Simulation summary

compound  symmetry  system  method  remark  result  measured
Ga2IrSr2  C2/m  (010) surface plane, 4.3 Å film  PBEsol  -  γ_surf 0.7 J/m2  -
AuPdTi6  Pm-3  neutral palladium-site vacancy (V_Pd), 32-atom cell, from the pure elements  optB88-vdW  doubtful: it includes the strain energy of another functional's geometry  ΔEf 4.0 eV  -
L21 InCu2Nd  -  (110) surface plane, 4.7 Å film  r²SCAN  -  average DOS within approximately ±0.2 eV of the Fermi level 1.138 states/eV per atom; near-EF spin polarization 47.16 %; maximum site-projected spin moment 3.214 μ_B  -
ordered W0.5Mo0.5Se0.5Te1.5  -  ultrathin sheet  PBEsol  doubtful  electron affinity χ 3.9 eV  -
LaRhGe  P63/mmc  (11-20) surface, 6.4 Å film  HSEsol  -  calculated VBM–CBM gap 0.0 eV  -
ordered Hf0.6Ti0.4Se1.6Te0.4  Cm  -  r²SCAN  -  average DOS within approximately ±0.4 eV of the Fermi level 0.260 states/eV per atom  -
Ni7MnMg4  C2221  middle pair  HISS  doubtful  near-EF spin polarization -13.05 %; net magnetic moment of the simulation cell (spin only) 15.17 μ_B  -
MgB7  C2/m  beryllium atom occupying a magnesium lattice site (Be_Mg) (2-fold site), 1 in 8  HSE06  -  calculated largest Eg near the Fermi energy 1.875 eV; calculated energy gap between occupied and unoccupied states 1.875 eV  undoped MgB7 (Imma): band gap = 1.9 eV (single crystal, UV-vis spectroscopy)
Ni10Al2Se3S  Amm2  -  r2SCAN+rVV10  -  mean interatomic distance between sulfur and its 4 nearest neighbouring atoms 2.174 Å  -
CdI2-type NiO2  -  germanium atom occupying a nickel lattice site (Ge_Ni), 1 in 9  rev-vdW-DF2  -  substitution energy E_sub -2.4 eV  -
Na2KP  Pmmn  (100) surface plane, 19.6 Å film  LDA  doubtful: it includes the strain energy of another functional's geometry  γ_surf 0.5 J/m2  -
AlRuVTa  F-43m  (110) surface plane, 4.4 Å film  r²SCAN  -  net magnetization 0.7 μB/atom  -